Formula; Space group; Case; Method; Volume per atom [Å^3/atom]; measured
KAgCl2; P-3m1; -; PBEsol; 24.4; -
orthorhombic MnFePd3Ni3; Amm2, orthorhombic; under biaxial strain of -1.5% in the (001) plane; PBEsol; 12.4; -
WMoSe4; P-6m2; +2.4% biaxial strain in the (0001) plane; PET-OMAD-S+D3(BJ) (machine-learned potential); 19.4; -
tetragonal LuPb2AsO6; P4/mmm, tetragonal; -; r2SCAN; 13.5; -
Sn3TiS2Se6; P-3m1; -; PBE+D3(BJ); 23.7; -
LiRuIn2; Fm-3m; +1.5% biaxial strain in the (110) plane; PBE; 18.0; unstrained LiRuIn2 (Fm-3m): volume = 16.69 Å³/atom (diffraction)
fcc Sn; -; -; GFN1-xTB (tight binding); 20.2; Sn (I41/amd): volume = 27.05 Å³/atom (diffraction)
SnSSe; C2/m; -1% uniaxial strain along [010]; PET-OMat-S+D3(BJ) (machine-learned potential); 24.2; -
monoclinic Sr2Pd2In; C2/c, monoclinic; -; PET-OMat-S (machine-learned potential); 26.4; volume = 25.54 Å³/atom (diffraction)
WP; I41md; -; PBEsol; 14.3; WP (Pnma): volume = 14.39 Å³/atom (diffraction)
rhombohedral In6WO12; R-3, rhombohedral; under biaxial strain of +1.5% in the (0001) plane; MACE-MPA-0 (machine-learned potential); 13.1; unstrained In6WO12 (R-3): volume = 12.19 Å³/atom (diffraction)
hexagonal Fe7Ir; P-6m2, hexagonal; under 4 GPa; r2SCAN+rVV10; 10.3; -